First-principles data

r²SCAN+rVV10 gives monoclinic Sn4(CO3)Br6·H2O (P21/m, no. 11) a formation energy of -1.04 eV per atom. r²SCAN predicts that La2W19O57 (P-1) has a density of 7.34 g/cc, a ΔE vs. competing phases of 0 meV atom⁻¹, a cohesive energy of 6.55 eV per atom and a density of states at the Fermi level of 0.13 per eV per atom. r²SCAN+rVV10 predicts that orthorhombic ZnCeCsTe3 (Cmcm, no. 63) has a density of 5.31 g/cc, a ΔE vs. competing phases of -11 meV atom⁻¹ and a cohesive energy of 3.70 eV per atom. r²SCAN predicts that orthorhombic Pb7HgCu8Ho8 (Fmm2, no. 42) has a formation energy of -0.42 eV per atom. r²SCAN predicts that tetragonal ZnAg2SiTe4 (I-4, no. 82) has a density of 5.69 g/cc, a ΔE vs. competing phases of -7 meV atom⁻¹ and a cohesive energy of 2.85 eV per atom. r²SCAN predicts that V_{Co}^0 in tetragonal Pt2CoTi (P4/mmm, no. 123) has a vacancy-induced Δμ_tot of 1.72 μB. r²SCAN gives NaBeAs (P63/mmc) an atomic volume of 18.6 Å³ per atom. When it is measured, the volume is 18.85 Å³/atom (diffraction). r²SCAN+rVV10 gives BaCu2Sb2 (P4/nmm) a shear modulus G of 32 GPa and an elastic modulus of 82 GPa.